Q: What does hybrid DFT (HSE06) give for hexagonal SnZnY (P6₃/mmc, #194) (-0.5% biaxial strain in the (0001) plane)?
A: The theoretical band gap is 0.0 eV.

Task: estimate the r²SCAN-L result for monoclinic ordered GeSe₀.₂₅Te₀.₇₅ (Cm, #8).
Answer: theoretical band gap 0.5 eV

Task: estimate the r²SCAN-L result for CsCl-type GaCo (+3.6% uniaxial strain along [001], other dimensions held).
Answer: theoretical band gap 0.0 eV

Task: estimate the PBEsol+DMFT result for trigonal Zr₃MoSe₆Te₂ (P3m1, #156) (at 4.5 GPa).
Answer: theoretical band gap 0.0 eV

Q: What does optB86b-vdW give for MoAl2 (P6422)?
A: The theoretical band gap is 0.0 eV.
Experiment gives MoAl2 (phase not stated) a band gap of 0 eV (metallic, no gap).

Task: estimate the HSE12s result for AlCu5 (P2/m) (on the lattice of NiCu5).
Answer: theoretical band gap 0.0 eV

Q: What does r²SCAN+rVV10 give for K2ZrTiO6 (Cm) (+0.8% uniaxial strain along [100])?
A: The theoretical band gap is 2.6 eV.

Q: What does hybrid DFT (HSE06) give for trigonal Nb₃WC₂N₂ (P3m1, #156)?
A: The theoretical band gap is 0.0 eV.

Q: What does DD-r²SCANH+SOC give for monoclinic CBr₂OS (P2₁/c, #14)?
A: The theoretical band gap is 4.6 eV.

Task: estimate the hybrid DFT (HSE06) result for triclinic SnZnCu₂S₂Se₂ (P1, #1) (P1 order with 50% unlike pairs).
Answer: theoretical band gap 0.8 eV

Task: estimate the GW (G0W0@HSE06) result for tetragonal TiCaO₃ perovskite (+1.5% uniaxial strain along [110], other dimensions held).
Answer: theoretical band gap 4.3 eV
Measurements on unstrained TiCaO3 (orthorhombic perovskite, Pnma) find a band gap of 3.46 eV.

Task: estimate the LC-ωPBE result for monoclinic FeAsO₄ (C2, #5) (on the lattice of FePO4).
Answer: theoretical band gap 9.9 eV

Q: What does HSE06+D3(BJ) give for monoclinic PtNbS₂Se₂ (Pm, #6) (at 3 GPa)?
A: The theoretical band gap is 0.0 eV.

Q: What does DD-r²SCANH give for monoclinic ordered Mg₀.₅Zn₀.₅S₀.₅Se₀.₅ (Pm, #6) (-1.6% biaxial strain in the (001) plane)?
A: The theoretical band gap is 3.7 eV.

Q: What does hybrid DFT (HSE06) give for hexagonal MnCN₂ (P6₃/mmc, #194) (remark: not the ground state)?
A: The theoretical band gap is 2.6 eV.
Experiment gives MnCN2 (R-3m) a band gap of 3.4 eV (powder, 295 K, N K-edge X-ray emission and absorption).

Task: estimate the hybrid DFT (HSE06) result for InAl3As4 (Pmmm).
Answer: theoretical band gap 0.0 eV

Task: estimate the DFT (r2SCAN) result for tetragonal MnLi₂GeSe₄ (I-42m, #121) (spins up-up-down).
Answer: theoretical band gap 1.5 eV

Task: estimate the SCAN result for tetragonal ordered Sc₀.₂₅In₀.₂₅Ga₀.₅N (P4/mmm, #123).
Answer: theoretical band gap 0.0 eV

Task: estimate the revPBE0 result for Hg3Zn5S6Te2 (P3m1).
Answer: theoretical band gap 1.3 eV

Task: estimate the HSE06+D3 result for trigonal Pt₄SnS₃Se₇ (P3m1, #156).
Answer: theoretical band gap 0.6 eV

Task: estimate the hybrid DFT (HSE06) result for rhombohedral CuAuSO (R3m, #160) (on the lattice of LaCuSO).
Answer: theoretical band gap 0.0 eV

Q: What does optPBE-vdW give for monoclinic ordered AgSn₀.₅Si₀.₅Te₂ (C2, #5) (remark: doubtful: the gap is so narrow that the bands may be crossed or inverted)?
A: The theoretical band gap is 0.1 eV.

Task: estimate the evGW0@r²SCAN result for C7H4BrNO (P21) (at 2 GPa).
Answer: theoretical band gap 5.0 eV

Task: estimate the DFT (r2SCAN) result for tetragonal AgFeCaSi₂ (I-4m2, #119) (remark: not the ground state).
Answer: theoretical band gap 0.0 eV

Task: estimate the hybrid DFT (HSE06) result for monoclinic CoTa (P2₁/m, #11).
Answer: theoretical band gap 0.0 eV

Task: estimate the hybrid DFT (HSE06) result for hexagonal WSi₂ (+1.6% uniaxial strain along [1-100], other dimensions held).
Answer: theoretical band gap 0.4 eV
When WSi2 (hexagonal, P6222) is measured, the band gap is 0.4 eV (film, resistivity vs temperature).

Q: What does hybrid DFT (HSE06) give for 1T-WS2 (P-3m1)?
A: The theoretical band gap is 0.0 eV.
Experimentally, WS2 (phase not stated) has a band gap of 1.4 eV (indirect, multilayer).

Q: What does sX-LDA give for trigonal ordered Hf₀.₈Ti₀.₂S₀.₂Se₁.₈ (P3m1, #156)?
A: The theoretical band gap is 0.6 eV.

Q: What does MS1 give for orthorhombic Fe₃CoN₄ (Fmm2, #42)?
A: The theoretical band gap is 0.0 eV.

Task: estimate the DSH result for monoclinic C₇H₄Cl₂O (P2₁, #4) (at 4 GPa).
Answer: theoretical band gap 4.7 eV

Task: estimate the DFT (r2SCAN) result for tetragonal Ga₄Zn₃Sr₂Si (P-4m2, #115) (-0.8% biaxial strain in the (001) plane).
Answer: theoretical band gap 0.0 eV

Q: What does hybrid DFT (HSE06) give for rhombohedral ordered AlP₀.₄As₀.₂Sb₀.₄ (R3m, #160) (R3m order with 29% unlike pairs)?
A: The theoretical band gap is 1.0 eV.